Formula, Space group, System, Method, Remark, Result, measured
trigonal Ga2AlAs3, "P3m1, No. 156", "neutral interstitial Li atom, 36-site supercell, all Δμ = 0 relative to the elemental phases", PBE+D4, doubtful: it includes the strain energy of another functional's geometry, formation energy 0.0 eV, -
monoclinic ordered Hf0.5Zr0.5S2, "C2/m, No. 12", -, MACE-MPA-0+D3(BJ) (machine-learned potential), -, volume 22 Å³ per atom, -
hexagonal HCdOCl, "P63mc, No. 186", "neutral Cd vacancy, calculated in a cell of 32 atoms", HSE06, -, computed widest gap near the Fermi level 3.416 eV; computed gap between filled and empty levels 0.000 eV; net spin moment of the cell 2 μB; largest spin moment on one atom 0.162 μB, -
trigonal LiInTe2, "P3m1, No. 156", "(11-20) face, 4.5 Å thick", PBEsol, -, surface energy 0.2 J/m², -
B2 CoGa, -, "(110) face, 8.2 Å thick", PBE, -, work function 4.8 eV, -
tetragonal Na3PS4, -, -, HSE06@PBE, -, computed band gap 3.3 eV, "band gap = 4.05 eV (powder, UV-vis diffuse reflectance)"
MnP-type NiSi, Pnma, -, vdW-DF-C09, -, density of states within about 0.2 eV of the Fermi level 0.258 states/eV per atom, -
TaNb2N3, Amm2, "S substituting for N (next to 2 Nb and 4 Ta), 16.7% S", LDA, -, density of states within about 0.4 eV of the Fermi level 0.189 states/eV per atom, -